Calculated properties

Q: What does optB88-vdW give for WPtAg (space group P4/nmm)?
A: The lowest optical phonon at the zone centre (negative if imaginary) is 32.77 cm⁻¹.

Q: What does PBEsol give for SnPb2MgSe4 (space group C2/m, monoclinic) (under 3 GPa pressure)?
A: The lowest optical phonon at the zone centre (negative if imaginary) is 51.94 cm⁻¹.

Task: estimate the SevenNet-l3i5 (machine-learned potential) result for PdZrHg (space group P4/nmm, tetragonal).
Answer: shear modulus (Hill average) 18.28 GPa, Young's modulus (Hill average) 50.29 GPa, elastic constant C11 106.8 GPa, elastic constant C12 72.58 GPa, elastic constant C13 49.60 GPa and elastic constant C33 73.45 GPa

Task: estimate the r2SCAN result for AgBaSi6 (space group P4/mmm, tetragonal) (remark: doubtful).
Answer: density of states within about 0.2 eV of the Fermi level 0.306 states/eV per atom

Q: What does r2SCAN give for SrPbSe2 (space group P4/mmm)?
A: The hole mass (harmonic mean over directions) is 0.163 m_e.

Experimentally, SnAu (P63/mmc) has a volume of 22.35 Å³/atom (diffraction).
Task: estimate the BEEF-vdW result for SnAu (space group Fm-3m, cubic).
Answer: volume 25.1 Å³ per atom

Task: estimate the PET-OMAD-S (machine-learned potential) result for Ca4SSe3 (space group P4/mmm).
Answer: bulk modulus 52 GPa

Task: estimate the PET-OMat-S (machine-learned potential) result for SnInCu (space group P4/nmm, tetragonal) (remark: without LO-TO splitting).
Answer: highest zone-center phonon 151 cm⁻¹

Task: estimate the r²SCAN+D4 result for Ga2ZnSe2S2 (space group C2, monoclinic).
Answer: electron effective mass 0.19 electron masses

Task: estimate the r²SCAN0+SOC result for AlGa2BP4 (space group R3m, rhombohedral).
Answer: volume 18.0 Å³ per atom

Q: What does r2SCAN give for Pd2YbSi2 (space group I4/mmm, tetragonal)?
A: The volume is 17.0 Å³ per atom.

Task: estimate the PBEsol result for Ga5Al2As4Sb3 (space group R3m).
Answer: volume 25.3 Å³ per atom

Task: estimate the SevenNet-0 (machine-learned potential) result for ordered In0.8Al0.2P0.6Sb0.4 (space group Imm2, orthorhombic) (under 2 GPa pressure) (remark: without LO-TO splitting).
Answer: highest zone-center phonon 361 cm⁻¹

Measurements on BaIBr (Pnma) find a static permittivity of 9.93 (orthorhombic, capacitance measurement).
Task: estimate the r²SCAN+D3(BJ) result for BaIBr (space group Pnma, orthorhombic).
Answer: static dielectric constant 8.9

Q: What does PBEsol give for VTa3O10 (space group P1, triclinic)?
A: The mean electronic relative permittivity is 6.463 and the long-wavelength refractive index (mean over directions) is 2.542.

Task: estimate the optPBE-vdW result for GaZn2AgTe4 (space group I-42m, tetragonal).
Answer: hole mass (harmonic mean over directions) 0.140 m_e

Q: What does r²SCAN+SOC give for InHf4MgN2 (space group P-6m2, hexagonal) (at the lattice parameters of MgTi4InN2)?
A: The density of states within about 0.2 eV of the Fermi level is 0.357 states/eV per atom.

Task: estimate the r2SCAN result for Pd2PtHf (space group P4/mmm, tetragonal).
Answer: formation energy -0.99 eV per atom

Task: estimate the r²SCAN+rVV10 result for ordered CdS0.6Se0.2Te0.2 (space group R3m, rhombohedral).
Answer: theoretical smallest direct gap 0.200 eV

Q: What does r2SCAN give for ordered Mg0.4Zn0.6S0.4Se0.6 (space group R3m, rhombohedral) (remark: without LO-TO splitting)?
A: The highest zone-center phonon is 380 cm⁻¹.

Q: What does r2SCAN give for Y4HfZrN6 (space group C2/m) (-2.4% biaxial strain in the (001) plane)?
A: The lowest optical phonon at the zone centre (negative if imaginary) is 129.9 cm⁻¹.

Q: What does PET-MAD-S 1.6 (machine-learned potential) give for AgLuFr2Br6 (space group Fm-3m, cubic)?
A: The volume is 35.2 Å³ per atom.

Q: What does HSE06 give for TiNi2 (space group Fd-3m) (+1.6% uniaxial strain along [001])?
A: The volume is 12.3 Å³ per atom.

Q: What does optB88-vdW give for Sr2Pd2Ag (space group Immm) (+2.25% shear strain between [010] and [100])?
A: The density of states within about 0.2 eV of the Fermi level is 0.333 states/eV per atom.